hcp cobalt, +2% uniaxial deformation along [1-100] by PBEsol -> N(E) within ~0.2 eV of EF 0.845 states/eV per atom, spin polarization around the Fermi energy -61.60 %, highest spin moment of any atom 1.637 μB, strain-induced change in total energy 3.889 meV per atom, σ (uniaxial, tension positive) 5.974 GPa [experiment: unstrained Co (P63/mmc): ordered moment = 1.71 μB (powder, for Co)]
Nb4SiC2P (space group P-6m2, hexagonal) by PBEsol -> N(E) within ~0.2 eV of EF 0.366 states/eV per atom, G_VRH 128.9 GPa, aggregate Young's modulus Y (VRH) 326.0 GPa, elastic tensor component C11 347.3 GPa, elastic tensor component C12 143.6 GPa, elastic tensor component C13 184.9 GPa
W2Nb3C5 (space group P-6m2), on the lattice of W2Mo3C5 by OFR2 -> N(E) within ~0.2 eV of EF 0.480 states/eV per atom
Pt5GaP (platinum gallium phosphide) (space group P4/mmm, tetragonal), -4.5% uniaxial deformation along [110] by PBEsol -> N(E) within ~0.2 eV of EF 0.208 states/eV per atom, strain-induced change in total energy 37.65 meV per atom, σ (uniaxial, tension positive) -19.18 GPa
In5N2P2As (space group R3m, rhombohedral), +2.4% biaxial (0001) strain at constant perpendicular cell length by PBEsol -> N(E) within ~0.2 eV of EF 0.090 states/eV per atom, strain-induced change in total energy 12.58 meV per atom, average in-plane stress (tensile positive) 3.657 GPa
Lu2Rh2Sb (lutetium rhodium antimonide) (space group Immm, orthorhombic), using the La2Rh2Sb cell parameters by LDA -> N(E) within ~0.2 eV of EF 0.526 states/eV per atom
Co2AlGe2 (cobalt aluminum germanide) (space group P-3m1, trigonal), under biaxial strain of -2% in the (0001) plane by WC -> N(E) within ~0.2 eV of EF 0.355 states/eV per atom
Sn2Si2CGe3 (space group Amm2), at 6 GPa by HSE06 -> N(E) within ~0.2 eV of EF 0.072 states/eV per atom
HfRhCuSn intermetallic (space group F-43m, cubic) by PBEsol -> N(E) within ~0.2 eV of EF 0.307 states/eV per atom, Fermi velocity averaged over the Fermi surface 2.971 10⁵ m/s, G_VRH 26.33 GPa, aggregate Young's modulus Y (VRH) 75.12 GPa, elastic tensor component C11 174.7 GPa, elastic tensor component C12 167.9 GPa
BaAgBr6 (space group R-3m) by HSE06 -> N(E) within ~0.2 eV of EF 0.241 states/eV per atom
Ru3Ni (space group Pmm2) by HISS -> N(E) within ~0.2 eV of EF 0.729 states/eV per atom, Fermi velocity averaged over the Fermi surface 4.761 10⁵ m/s
YNiP2 (yttrium nickel phosphide) (space group I-4m2, tetragonal) by HSE06 -> N(E) within ~0.2 eV of EF 0.247 states/eV per atom, Fermi velocity averaged over the Fermi surface 7.705 10⁵ m/s, G_VRH 88.50 GPa, aggregate Young's modulus Y (VRH) 215.8 GPa, elastic tensor component C11 225.3 GPa, elastic tensor component C12 85.07 GPa